Simulation summary

Q: What does SCAN give for chalcopyrite silver gallium telluride (remark: without LO-TO splitting)?
A: The highest Γ-point phonon frequency is 202 1/cm.

Task: estimate the HSE06 hybrid DFT result for monoclinic SnGeS3 (P21/c) (geometry from r2SCAN plus rVV10 nonlocal correlation).
Answer: theoretical E_g (direct) 2.34 eV
Measurements on SnGeS3 (P21/c) find a band gap of 2.23 eV.

Task: estimate the DFT-LDA result for monoclinic KCu3S2 (C2/m).
Answer: unit cell dimension a 14.171 Å, lattice parameter b 3.772 Å, c-axis lattice parameter 7.995 Å and interaxial angle β 113.04 degrees
Experiment gives it a = 14.773, b = 3.946, c = 8.182 Å (single crystal, X-ray diffraction, on the paper's own axes).

Q: What does GGA-PBEsol give for NaVSi2O6 (C2/c)?
A: The formation energy from the elements is -2.58 eV per atom.

Q: What does HSE06 hybrid DFT give for orthorhombic BaHgS2 (Pmc21)?
A: The volume per atom is 28.5 Å3/atom.
Experimentally, BaHgS2 (Pmc21) has a volume of 27.86 Å³/atom (296 K, diffraction).

Task: estimate the rev-vdW-DF2 result for B1 niobium carbide.
Answer: formation energy from the elements -0.63 eV per atom
When it is measured, the formation enthalpy is -138.1 kJ/mol (cubic, 298 K).

Task: estimate the HSE06 hybrid DFT result for ScCl3 (R-3).
Answer: formation energy from the elements -2.32 eV per atom
Experiment gives ScCl3 (R-3) a formation enthalpy of -925.1 kJ/mol (298 K).

Q: What does vdW-DF2 give for monoclinic NaAsS2 (P21/c)?
A: The volume per atom is 25.3 Å3/atom.
In the lab, it shows a volume of 23.00 Å³/atom (diffraction).

Q: What does B3LYP give for rock-salt magnesium sulfide?
A: The bulk modulus B_0 is 75 GPa.
As measured, it has a bulk modulus of 78.9 GPa (powder, high-pressure equation of state).

Q: What does r2SCAN meta-GGA give for AlB2-type scandium diboride (P6/mmm)?
A: The bulk modulus B_0 is 196 GPa.
As measured, it has a bulk modulus of 196 GPa (powder, high-pressure X-ray diffraction).

Q: What does B3LYP give for ZnWO4 (P2/c) (on the r2SCAN structure)?
A: The theoretical electronic band gap is 4.71 eV.

Task: estimate the GGA-PBEsol result for Ba3Bi2TeO9 (P-3c1).
Answer: formation energy from the elements -2.00 eV per atom

Q: What does GGA-PBE give for tetragonal K3NaSn3Se8 (P4/nbm)?
A: The volume per atom is 32.5 Å3/atom.

Task: estimate the PBE+U result for Mn4Nb2O9 (P-3c1).
Answer: Mn spin moment 4.22 Bohr magnetons
When it is measured, the ordered moment is 5 μB (for Mn, approximate, neutron diffraction).

Task: estimate the MS2 result for orthorhombic YNiSi3 (Cmmm).
Answer: unit cell dimension a 3.905 Å, lattice parameter b 20.887 Å and c-axis lattice parameter 3.940 Å
When it is measured, a = 3.93, b = 21.021, c = 3.96 Å (single crystal, single-crystal X-ray diffraction, on the paper's own axes).

Task: estimate the revPBE+D3 result for trigonal lithium hexafluorozirconate.
Answer: frequency of the highest optical mode at Γ with LO–TO splitting 609 1/cm